AlN, biaxially strained by +2% in the (0001) plane, cell otherwise fixed by PBE (remark: without LO-TO splitting) → maximum zone-center phonon frequency (no LO-TO splitting) 682 cm⁻¹; vs observed: AlN (F-43m): highest zone-centre phonon = 646 cm⁻¹ (film, infrared spectroscopic ellipsometry)
ordered HgS0.8Se0.2 (R3m, #160) by Stillinger-Weber (force field) (remark: without LO-TO splitting) → maximum zone-center phonon frequency (no LO-TO splitting) 346 cm⁻¹
ordered Cd0.2Mg0.8O (I-4m2, #119), (001) in-plane biaxial strain of -0.8% by PBEsol (remark: without LO-TO splitting) → maximum zone-center phonon frequency (no LO-TO splitting) 646 cm⁻¹
hexagonal close-packed Y, (0001) in-plane biaxial strain of +1.2% by r2SCAN (remark: without LO-TO splitting) → maximum zone-center phonon frequency (no LO-TO splitting) 161 cm⁻¹
Al2TiLa3O9 (P4/mmm, #123) by MACE-MPA-0 (machine-learned potential) (remark: without LO-TO splitting) → maximum zone-center phonon frequency (no LO-TO splitting) 666 cm⁻¹
AgLi2Sb (Cmcm, #63) by PET-MAD-S 1.6 (machine-learned potential) (remark: without LO-TO splitting) → maximum zone-center phonon frequency (no LO-TO splitting) 351 cm⁻¹
Mn2FeSb (F-43m) by LDA (remark: without LO-TO splitting) → maximum zone-center phonon frequency (no LO-TO splitting) 257 cm⁻¹
Co2CuAl (P4/mmm) by PET-OMat-S (machine-learned potential) (remark: without LO-TO splitting) → maximum zone-center phonon frequency (no LO-TO splitting) 318 cm⁻¹
ordered CdTe0.75Se0.25 (P-43m, #215) by r2SCAN (remark: without LO-TO splitting) → maximum zone-center phonon frequency (no LO-TO splitting) 162 cm⁻¹
Sc2O3 (R-3c), -2% uniaxial strain along [1-100] by PET-OMat-S (machine-learned potential) (remark: without LO-TO splitting) → maximum zone-center phonon frequency (no LO-TO splitting) 631 cm⁻¹; vs observed: unstrained Sc2O3 (Ia-3): highest zone-centre phonon = 669 cm⁻¹ (powder, Raman)
AlZn (P4/mmm) by PET-MAD-S 1.6 (machine-learned potential) (remark: without LO-TO splitting) → maximum zone-center phonon frequency (no LO-TO splitting) 211 cm⁻¹
ordered MgS0.25Se0.5Te0.25 (Pmm2, #25) by PET-OMAD-S+D3(BJ) (machine-learned potential) (remark: without LO-TO splitting) → maximum zone-center phonon frequency (no LO-TO splitting) 340 cm⁻¹
NbScO4 (P21/c, #14) by MACE-MPA-0 (machine-learned potential) (remark: without LO-TO splitting) → maximum zone-center phonon frequency (no LO-TO splitting) 750 cm⁻¹
delta-WN by SevenNet-0 (machine-learned potential) (remark: without LO-TO splitting) → maximum zone-center phonon frequency (no LO-TO splitting) 309 cm⁻¹
ZnSr2N2 (I4/mmm, #139), biaxially strained by +2% in the (001) plane, cell otherwise fixed by PET-MAD-S 1.6 (machine-learned potential) (remark: without LO-TO splitting) → maximum zone-center phonon frequency (no LO-TO splitting) 673 cm⁻¹
hcp Au (P63/mmc) by EAM (force field) (remark: without LO-TO splitting) → maximum zone-center phonon frequency (no LO-TO splitting) 117 cm⁻¹
WMoMgBaO8 (I-4, #82) by PET-OMAD-S (machine-learned potential) (remark: without LO-TO splitting) → maximum zone-center phonon frequency (no LO-TO splitting) 879 cm⁻¹
ordered Nb0.5Ta0.5N (P-3m1, #164), constrained to the HfTaN2 lattice by PBE (remark: without LO-TO splitting) → maximum zone-center phonon frequency (no LO-TO splitting) 458 cm⁻¹
K2S3 (Cmc21), -1.5% biaxial strain in the (001) plane by r2SCAN+D3(BJ)-ATM (remark: without LO-TO splitting) → maximum zone-center phonon frequency (no LO-TO splitting) 466 cm⁻¹
NiCuAl2 (P4/mmm), +1.5% biaxial strain in the (001) plane by PBE (remark: without LO-TO splitting) → maximum zone-center phonon frequency (no LO-TO splitting) 354 cm⁻¹
rock-salt CdTe by LDA (remark: without LO-TO splitting) → maximum zone-center phonon frequency (no LO-TO splitting) 102 cm⁻¹; vs observed: CdTe (F-43m): highest zone-centre phonon = 141 cm⁻¹ (Raman scattering)
rock-salt InAs (Fm-3m, #225) by r2SCAN (remark: without LO-TO splitting) → maximum zone-center phonon frequency (no LO-TO splitting) 114 cm⁻¹; vs observed: InAs (F-43m): highest zone-centre phonon = 221.8 cm⁻¹ (polycrystal, 295 K, micro-Raman)
ordered Cd0.25Hg0.75Se0.25Te0.75 (P4/mmm, #123) by PET-OMat-S (machine-learned potential) (remark: without LO-TO splitting) → maximum zone-center phonon frequency (no LO-TO splitting) 120 cm⁻¹
ordered Hf0.5Ti0.5S2 (P2/m, #10), strained +1.5% in shear between [010] and [001] by PBE+D3(BJ) (remark: without LO-TO splitting) → maximum zone-center phonon frequency (no LO-TO splitting) 348 cm⁻¹
SnAg (P63/mmc, #194) by PET-OMAD-S (machine-learned potential) (remark: without LO-TO splitting) → maximum zone-center phonon frequency (no LO-TO splitting) 189 cm⁻¹
rock-salt LaSb (Fm-3m, #225), (001) in-plane biaxial strain of +1.5% by PBEsol (remark: without LO-TO splitting) → maximum zone-center phonon frequency (no LO-TO splitting) 136 cm⁻¹
rock-salt TiN (Fm-3m), +3% biaxial strain in the (001) plane, other dimensions held by PBE (remark: without LO-TO splitting) → maximum zone-center phonon frequency (no LO-TO splitting) 494 cm⁻¹
matlockite (PbFCl) (P4/nmm) by r2SCAN (remark: without LO-TO splitting) → maximum zone-center phonon frequency (no LO-TO splitting) 295 cm⁻¹
ordered PbS0.5Se0.5 (R-3m, #166), (0001) in-plane biaxial strain of +1.5% by PBE (remark: without LO-TO splitting) → maximum zone-center phonon frequency (no LO-TO splitting) 179 cm⁻¹
cubic perovskite TiBaO3 by PBEsol (remark: without LO-TO splitting) → maximum zone-center phonon frequency (no LO-TO splitting) 466 cm⁻¹; vs observed: TiBaO3 (P4mm): highest zone-centre phonon = 515 cm⁻¹ (single crystal, Raman)
As (Cmce), at 1 GPa by LDA (remark: without LO-TO splitting) → maximum zone-center phonon frequency (no LO-TO splitting) 253 cm⁻¹; vs observed: As (orthorhombic black-phosphorus type, Cmce) at ambient pressure: highest zone-centre phonon = 257.9 cm⁻¹ (polarised Raman spectroscopy)
ordered In0.5Al0.5N (P3m1, #156), uniaxial ε_[0001] = +1.5%, ε⊥ = 0 by PBEsol (remark: without LO-TO splitting) → maximum zone-center phonon frequency (no LO-TO splitting) 686 cm⁻¹